## Ca3MgO (space group Pm-3m)
r2SCAN results
E_form: -1.24 eV per atom

## CaSn2Sb (space group P4/mmm), -1.5% biaxial strain in the (001) plane
MS-B86bl results
remark: doubtful
average band velocity magnitude at EF: 7.481 10⁵ m/s
elastic strain energy: 3.008 meV per atom

## VRh3 (space group R-3m)
r2SCAN+SOC results
DOS within ~0.4 eV of EF: 0.683 states/eV per atom

## TaNb5As2P4 (space group Imm2), -1% biaxial strain in the (001) plane
optB88-vdW results
calculated VBM–CBM gap: 0.00 eV

## Ga3AlAs2Sb2 (space group P3m1), -2% biaxial strain in the (11-20) plane
PBEsol results
relative change in the (11-20) interplanar spacing: 1.478 %

## PtAlSi (space group P4/nmm)
optB86b-vdW results
E_form: -0.67 eV per atom

## Ca2SbI (space group R-3m)
PBEsol results
electron effective mass: 0.37 m_e

## Sc3Zr2TiCo6 (space group Cmmm), +2.4% biaxial strain in the (001) plane
PBEsol results
DOS within ~0.4 eV of EF: 0.793 states/eV per atom
spin polarisation in the vicinity of the Fermi level: 5.69 %
maximum local spin moment: 0.589 μB
elastic strain energy: 12.75 meV per atom
average in-plane stress (σxx + σyy)/2 (tensile > 0): 6.135 GPa

## BaPtZn2Ga (space group I4mm)
HSEsol results
average volume per atom: 21.1 Å3/atom

## Sr4Sb2O (space group I4mm), -1.2% biaxial strain in the (001) plane
PBEsol results
softest optical mode frequency at q = 0 (negative if unstable): 66.71 cm-1

## SrMgAl4 (space group P6/mmm)
PET-MAD-S 1.6 (machine-learned potential) results
average volume per atom: 22.4 Å3/atom

## Cu2CdSiSTe2Se (space group Cm), +1.2% shear strain between [100] and [010]
PET-OMAD-S (machine-learned potential) results
elastic strain energy: 0.172 meV per atom
shear stress: 0.176 GPa

## SnGe3Si2N8 (space group R-3m)
MS0 results
direction-averaged hole mass mh (harmonic mean): 0.671 m_e

## FePtNi10 (space group C2/m)
r2SCAN+rVV10 results
calculated VBM–CBM gap: 0.00 eV

## MnSnS4 (space group P2/m)
rVV10 results
E_form: -0.56 eV per atom

## Fe3Ni3Sb2As (space group P-6)
r2SCAN+rVV10 results
remark: not the ground state
average volume per atom: 14.6 Å3/atom

## HfIrAl (space group F-43m)
PBEsol results
compression modulus: 155 GPa

## TiAl3 (space group I4/mmm), on the lattice of CrAl3
r2SCAN-L results
calculated VBM–CBM gap: 0.00 eV
experimental value: unstrained TiAl3 (phase not stated): band gap 0 eV (metallic, no gap)

## KRbI2O6 (space group Pm)
SevenNet-l3i5 (machine-learned potential) results
average volume per atom: 19.2 Å3/atom

## K2CaGeO4 (space group I-4)
PBEsol results
electron effective mass: 0.44 m_e

## Ba2SrIn2 (space group P-3m1)
HSE06 results
E_form: -0.37 eV per atom

## HgBe5S3Se3 (space group P3m1)
SCAN+rVV10 results
calculated VBM–CBM gap: 1.60 eV

## Pb2CdS3 (space group Immm), +1.5% biaxial strain in the (001) plane
PBEsol results
average volume per atom: 24.1 Å3/atom

## rock-salt CdS (space group Fm-3m), -1% biaxial strain in the (001) plane
PET-OMat-S (machine-learned potential) results
average volume per atom: 20.6 Å3/atom
experimental value: unstrained CdS (F-43m): volume 24.81 Å³/atom (diffraction)

## Mg2Cd2Hg2TeS5 (space group C2), +3% uniaxial strain along [010]
r2SCAN results
average volume per atom: 26.3 Å3/atom

## Al7N2P4As (space group R3m)
PBEsol results
c44: 39.66 GPa
Poisson's ratio νH in the Hill approximation: 0.310
HV (empirical estimate): 6.300 GPa
speed of sound (longitudinal, polycrystalline): 7.373 km s⁻¹
polycrystalline transverse sound velocity: 3.868 km s⁻¹
θD from elastic constants: 494.4 K

## Sc2ZrN (space group Immm)
PET-OMAD-S (machine-learned potential) results
remark: without LO-TO splitting
top zone-centre optical mode: 528 cm-1

## HgSb2Se2Cl2 (space group C2/m)
optB88-vdW results
softest optical mode frequency at q = 0 (negative if unstable): 28.37 cm-1

## Nb2TiMo (space group Fm-3m), on the lattice of Nb2WMo
PBEsol results
calculated VBM–CBM gap: 0.00 eV

## Rb2PdF5 (space group P4/mmm), +1.2% biaxial strain in the (100) plane
MS0 results
calculated VBM–CBM gap: 0.00 eV

## HfTaNbCu (space group F-43m)
HSEsol+SOC results
DOS within ~0.2 eV of EF: 0.697 states/eV per atom
average band velocity magnitude at EF: 3.866 10⁵ m/s

## SrCu2Sn2 (space group C2/m)
SG4 results
DOS within ~0.2 eV of EF: 0.394 states/eV per atom